- ordered Ta₀.₅Nb₀.₅N (space group Pmm2), at p = 1.5 GPa: AM05 calculated band gap 0.00 eV
- N₅Ti₈ (space group P-4m2), biaxial ε∥ = +0.75%, (100) plane: DFT-PBEsol density of states within about 0.4 eV of the Fermi level 0.551 states/eV per atom, energy relative to the unstrained cell 1.351 meV/atom, mean in-plane stress, positive in tension 2.762 GPa
- Hf₅N₈Sn (space group F-43m): PET-OMat-S (machine-learned potential) longitudinal speed of sound in a polycrystal 5.596 km/s, transverse speed of sound in a polycrystal 2.930 km/s, elastic Debye temperature 411.2 K
- Se (space group P3121): HSE06@PBE calculated band gap 0.96 eV; vs experiment: band gap = 1.79 eV (hexagonal (grey, metallic), 300 K)
- Hf3ZrSe8, sheet, +6% uniaxial strain along a shortest lattice vector: DFT-PBE hole mass (harmonic mean over directions) 0.177 m_e, energy relative to the unstrained cell 26.51 meV/atom, uniaxial stress, positive in tension 3.310 N/m
- α-cristobalite O₂Si: GLLB-SC calculated smallest direct gap 9.832 eV; vs experiment: O2Si (P42/mnm): optical gap = 8.75 eV (single crystal, 290 K, optical absorption threshold)
- AlNbO₆Sr₂ (space group P4/mmm): PBE0@PBE calculated smallest direct gap 3.767 eV
- KLaO₆Ti₂ (space group Amm2), biaxial ε∥ = -1%, (001) plane: PBEsol+U energy relative to the unstrained cell 3.113 meV/atom, mean in-plane stress, positive in tension -3.952 GPa
- fluorite-type CoSi₂ (space group Fm-3m): DFT-PBE bulk modulus 179 GPa; vs experiment: CoSi2 (Fm-3m): bulk modulus = 158 GPa (298 K, 660 Å film on Si(100), from fitted C11 and C12, Brillouin scattering)
- GaInO₃ (space group R32), biaxial ε∥ = -1.5%, (0001) plane: DFT-PBE volume 11.5 Å³ per atom; vs experiment: unstrained GaInO3 (P63/mmc): volume = 11.42 Å³/atom (diffraction)
- AlFe₃GeMo₃ (space group Pm): DFT-PBE magnetic moment 0.76 μB per atom
- ordered W₀.₅Mo₀.₅O₃ (space group P4/n): DFT-PBE volume 14.2 Å³ per atom
- cuprite Cu₂O, ε_[111] = +1.5%, uniaxial: PBE+D3 volume 13.2 Å³ per atom; vs experiment: unstrained Cu2O (Pn-3m): volume = 12.97 Å³/atom (diffraction)
- ordered Si₂.₅Ge₀.₅N₄ (space group Pm), ε_[100] = +0.75%, uniaxial: GFN1-xTB (tight binding) hole mass (harmonic mean over directions) 1.682 m_e
- OTeV (space group Cmmm): DFT-PBE volume 16.8 Å³ per atom
- Sc2InAlN4 (space group Pmmm), +1.5% biaxial strain in the (001) plane: GW (G0W0@PBE) calculated smallest direct gap 1.682 eV
- CoFeMnPt (space group Pmmm), biaxial ε∥ = +1%, (100) plane: DFT-PBEsol density of states within about 0.4 eV of the Fermi level 1.141 states/eV per atom, largest spin moment on one atom 2.773 μB
- Sn3N4 (space group I-43d): DFT-PBEsol density 6.687 g/cm³, mean distance to the nearest neighbour 2.058 Å, lattice constant a 7.425 Å, mean distance from the Sn site to its 4 nearest neighbours 2.058 Å; vs experiment: Sn3N4 (γ, spinel, Fd-3m): density = 7.42 g/cm³
- AuSn (space group P6₃/mmc), lattice fixed to that of PtSn: DFT-PBEsol lowest optical phonon at the zone centre (negative if imaginary) 77.66 cm⁻¹
- ordered Cd₀.₅Hg₀.₅S₀.₅Se₀.₅ (space group P3m1), biaxial ε∥ = -3%, (0001) plane: B3LYP calculated band gap 0.99 eV
- O₈Rb₃Ta (space group I-42m), ε_[100] = +2.4%, uniaxial: HSE06@PBE calculated smallest direct gap 6.048 eV
- ordered Sn₀.₅Si₀.₅S₂ (space group P-4m2): PBE+D3(BJ) volume 22.9 Å³ per atom
- WTiSi2 (space group Imm2), +0.5% uniaxial strain along [001]: DFT-PBEsol longest distance from W to its first shell of neighbours 3.083 Å, mean transverse strain -0.134 %
- Al₄CuRu (space group P2₁/m), ε_[001] = +3%, uniaxial: DFT-PBEsol (remark: doubtful) uniaxial stress, positive in tension 4.488 GPa
- BaCdSn₂ (space group Amm2): DFT (LDA) density of states within about 0.2 eV of the Fermi level 0.445 states/eV per atom, mean Fermi velocity 5.994 10⁵ m/s
- CaN₂ (space group I4/mmm): PET-OMAD-S (machine-learned potential) formation energy -0.68 eV per atom
- orthorhombic Ca₂Ge, biaxial ε∥ = -1%, (001) plane: DFT-PBEsol energy relative to the unstrained cell 1.264 meV/atom, mean in-plane stress, positive in tension -0.678 GPa
- ordered W₀.₂₅Mo₀.₇₅S₂ (space group Imm2): GFN1-xTB (tight binding) (remark: doubtful: it relaxed to a cell whose proportions differ from the given one's by over 8%) calculated band gap 1.03 eV
- beta-AlLi, biaxial ε∥ = +1.5%, (001) plane: DFT-r2SCAN (remark: without LO-TO splitting) highest zone-center phonon 361 cm⁻¹
- NiAg (space group P4/mmm): RPBE magnetic moment 0.17 μB per atom
- Pt₃Se₁₀Ti₂ (space group P-3m1): PBE+D3(BJ) lattice constant a 3.676 Å, lattice constant c 26.36 Å, density 7.919 g/cm³, mean distance to the nearest neighbour 2.535 Å, shortest distance from Se to its first shell of neighbours 2.501 Å, longest distance from Se to its first shell of neighbours 2.592 Å
- 2H-CSi, input structure: wurtzite (B4): DFT-r2SCAN energy relative to the P63mc structure 4.18 meV/atom